## CoPtAs in F-43m, lattice parameters set to CoNiAs values
HSE06 results
total magnetic moment per atom: 0.3 μ_B/atom

## Mg6Te5Se in C2/m, -3.6% [010] uniaxial strain, lateral dimensions fixed
LDA results
computed band gap Eg: 0.3 eV

## ZnSnO3 in R32
PBEsol results
computed band gap Eg: 1.1 eV
experimental value: ZnSnO3 (phase not stated): band gap 3.5 eV (1e+20 carriers per cm³)

## FeCo4Sn5 in P4/mmm
PET-OMat-S (machine-learned potential) results
E_form: 0.2 eV per atom

## Hf5NbC3 in P31m
PET-OMAD-S (machine-learned potential) results
V/N: 16 Å3/atom

## InBPSb in P3m1
r2SCAN results
bulk modulus B0: 77 GPa

## K2NaLaF6 in I4/m, +0.75% biaxial strain in the (001) plane
HSE06 results
computed band gap Eg: 8.2 eV

## Sc3RhCo2 in I4/mmm
r2SCAN results
average DOS within approximately ±0.4 eV of the Fermi level: 0.445 states/eV per atom
spin polarization ratio near the Fermi energy: 1.71 %
largest atomic spin magnetic moment: 1.231 μB

## Sr3HfSnO7 in I4mm
MACE-MPA-0 (machine-learned potential) results
c44: 64.19 GPa
VRH Poisson's ratio: 0.261
polycrystalline longitudinal sound velocity: 6.046 km s⁻¹
polycrystalline shear wave velocity: 3.440 km s⁻¹
Debye temperature (elastic): 463.6 K

## Na2Ge4O9 in Pca21
HSE06 results
V/N: 12 Å3/atom
experimental value: Na2Ge4O9 (P-3c1): volume 11.96 Å³/atom (295 K, diffraction)

## CsGeS3 in P-1
r2SCAN results
E_form: -0.8 eV per atom

## PuAl3 in Pm-3m
PBEsol results
E_form: -0.4 eV per atom
experimental value: PuAl3 (9-layer polytype, R-3m): formation enthalpy -180.7 kJ/mol (solution calorimetry)

## Tl2Te in P-3m1, +3% equibiaxial strain in (0001)
r2SCAN results
strain energy per atom: 5.623 meV per atom
⟨σ∥⟩ (tension positive): 0.839 GPa

## C22H18Cl2N2Pd in P-1
mTASK results
computed band gap Eg: 3.1 eV

## CaPdO3 in P63mc
PBEsol results
computed direct band gap: 1.623 eV

## Ba4YAsO8 in Cmmm
MVS results
reciprocal of the direction-averaged inverse hole effective mass: 2.488 m₀

## Rb2PbHfSe4 in P1
AM05 results
computed band gap Eg: 0.9 eV

## Fe7Co2 in P-3m1, +1.5% equibiaxial strain in (0001)
PBEsol+SOC results
total magnetic moment per atom: 2.3 μ_B/atom

## SrCaIrPtSn4 in Amm2, +0.5% biaxial strain in the (001) plane
HISS results
V/N: 23 Å3/atom

## CoPd2NiSi4 in Pm, -1% biaxial strain in the (001) plane
r2SCAN results
computed band gap Eg: 0.0 eV

## Ba2MgBi2 in Cmc21
HSE06 results
computed band gap Eg: 0.9 eV

## TiSi2O6 in C2, +3.6% shear, axes [001] and [010]
PBEsol results
remark: doubtful
me*: 5.92 m₀

## LaAsO4 in I41/amd, -2% equibiaxial strain in (001)
r2SCAN results
⟨σ∥⟩ (tension positive): -4.154 GPa

## KRbU2O6 in Fm-3m, +1% uniaxial strain along [111]
PBEsol results
absorption edge at α = 10 μm⁻¹: 3.116 eV
R at 589 nm: 17.39 %
n at 589 nm: 2.430
imaginary refractive index (589 nm): 0.002
n at 193 nm: 1.813
imaginary refractive index (193 nm): 1.177

## MgMnF6 in Fm-3m, spins parallel
HSE06 results
largest atomic spin magnetic moment: 2.829 μB

## In3Ga2P5 in P4/mmm
PBEsol results
E_form: 0.1 eV per atom

## TaMnNi2 in P4/mmm
PET-OMat-S (machine-learned potential) results
polycrystalline shear modulus in the Voigt-Reuss-Hill approximation: 92.12 GPa
Young's modulus (Voigt–Reuss–Hill average): 232.2 GPa
c11: 213.4 GPa
c12: 136.7 GPa
c13: 113.3 GPa
c33: 308.9 GPa

## magnetite (Fe3O4), [110] axis strained uniaxially by -1%
r2SCAN results
average DOS within approximately ±0.4 eV of the Fermi level: 0.416 states/eV per atom
spin polarization ratio near the Fermi energy: -69.33 %
largest atomic spin magnetic moment: 3.825 μB
strain energy per atom: -1.911 meV per atom
uniaxial tensile stress (negative in compression): -0.359 GPa
experimental value: unstrained Fe3O4 (Fd-3m): ordered moment 3.82 μB (for Fe, A site, polarized neutron diffraction)

## CrV2CN2 in Fmmm
LDA results
average DOS within approximately ±0.4 eV of the Fermi level: 0.778 states/eV per atom
largest atomic spin magnetic moment: 1.139 μB

## Zr2SnS6 in P-3m1
CAM-B3LYP results
computed band gap Eg: 4.5 eV

## In5PAs3Sb in Imm2
PBEsol results
Debye temperature (elastic): 233.6 K

## WPtCu in I4mm
HSE06 results
average DOS within approximately ±0.2 eV of the Fermi level: 0.338 states/eV per atom
Fermi velocity averaged over the Fermi surface: 6.355 10⁵ m/s